Simulation summary

1. Sn2S2SeTe (No. 156), I_Te, at a (0001) biaxial strain of +1% (ordered structure's axes), site fraction 1/4: PET-OMat-S (machine-learned potential) (remark: doubtful: it includes the strain energy of another functional's geometry) substitutional energy -0.67 eV
2. FeHfGe (No. 157), V_Ge^{×} (next to 3 Fe and 6 Hf), 27-atom cell, μ_i = μ_i(pure element): r2SCAN meta-GGA (remark: doubtful: it includes the strain energy of another functional's geometry) E_f 1.43 eV
3. wurtzite AlP (P63mc): HSE06@PBE theoretical E_g (direct) 3.225 eV; vs expt.: AlP (cubic, F-43m): smallest direct gap = 3.6 eV (4.2 K, at Γ point)
4. NaSnP (P63mc), (11-20) surface, 9.8 Å film: DFT (PBEsol) E_vac − E_CBM 3.58 eV
5. MoNbS4 (No. 187), Nb_Mo^{×}, simulation box of 24 atoms: PBE+D3(BJ) average outward breathing displacement of the defect's nearest neighbours 0.029 Å, greatest distance moved by any host atom 0.030 Å
6. Be2CaGe2 (No. 129): WC theoretical band gap 0.00 eV
7. CoNiGe2 (Pmn21), (010) surface, 5.3 Å film: r2SCAN meta-GGA near-Fermi-level density of states (DOS, window half-width ≈ 0.2 eV) 0.908 states/eV per atom
8. MoW3Si8 (No. 65): DFT (PBE) length of lattice vector a 4.563 Å, lattice parameter b 7.869 Å, c 9.124 Å
9. wurtzite InN (P63mc): SevenNet-l3i5 (machine-learned potential) volume per atom 16.1 Å^3/atom; vs expt.: volume = 15.39 Å³/atom (diffraction)
10. WZr3O8 (No. 1): DFT (PBEsol) formation energy -3.05 eV per atom
11. MgCdZn2S4 (P3m1), (11-20) surface, 4.0 Å film: DFT (PBE) E_vac − E_CBM 3.45 eV
12. zinc-blende GaN (F-43m): Tersoff (force field) volume per atom 11.4 Å^3/atom; vs expt.: GaN (P63mc): volume = 11.52 Å³/atom (diffraction)
13. rhombohedral graphite (carbon), C_i^{×}, 32-atom cell, μ_i = μ_i(pure element): rev-vdW-DF2 E_f 6.56 eV
14. Zn3S2Se (100) surface (No. 44), film thickness 5.7 Å: DFT-LDA theoretical band gap 2.03 eV
15. fcc Ir (Fm-3m): DFT (PBE) near-Fermi-level density of states (DOS, window half-width ≈ 0.4 eV) 1.002 states/eV per atom, free-carrier plasma energy averaged over all directions 10.37 eV, orientationally averaged ρλ figure of merit 3.745 10⁻¹⁶ Ω m²; vs expt.: Ir (Fm-3m): product of resistivity and mean free path = 3.8 10⁻¹⁶ Ω m² (film, 295 K, by Fuchs' model, Fuchs-Sondheimer fit of resistivity against thickness)
16. In2GaSc2AlN6 (Cm): rVV10 (remark: doubtful) hole effective mass (harmonic mean over directions) 1.775 m_e
17. SnPb2S2Se (No. 156): DFT (PBE) elastic stiffness constant C44 10.82 GPa, polycrystalline Poisson's ratio ν (Hill average) 0.326, longitudinal sound velocity v_l (polycrystalline) 3.018 km/s, speed of sound (shear waves, polycrystal) 1.535 km/s, elastic Debye temperature θ_D 170.1 K
18. MoHfN2 (No. 187): SevenNet-l3i5 (machine-learned potential) elastic stiffness constant C44 90.18 GPa, polycrystalline Poisson's ratio ν (Hill average) 0.355, longitudinal sound velocity v_l (polycrystalline) 6.312 km/s, speed of sound (shear waves, polycrystal) 2.992 km/s, elastic Debye temperature θ_D 448.5 K
19. NbTaC2 (11-20) surface (No. 187), film thickness 7.3 Å: RPBE WF 3.87 eV
20. NaNbO3 (R3c), (11-20) surface, 8.2 Å film: DFT (PBE) theoretical E_g (direct) 2.894 eV; vs expt.: bulk NaNbO3 (Pbcm): smallest direct gap = 4.45 eV (295 K, spectroscopic ellipsometry)
21. LaMg3 (110) surface (No. 225), film thickness 10.5 Å: r2SCAN meta-GGA near-Fermi-level density of states (DOS, window half-width ≈ 0.2 eV) 0.647 states/eV per atom
22. gold (Au), (111) face, film thickness 11.8 Å: PBEsol+D3(BJ) near-Fermi-level density of states (DOS, window half-width ≈ 0.2 eV) 0.306 states/eV per atom
23. CoFeB (No. 69), Zn_Fe, 1 out of 12: DFT (PBEsol) substitutional energy 1.02 eV
24. LaCu2In (Fm-3m), Pd substituting for Cu, 1 in 16: r2SCAN meta-GGA substitutional energy -0.77 eV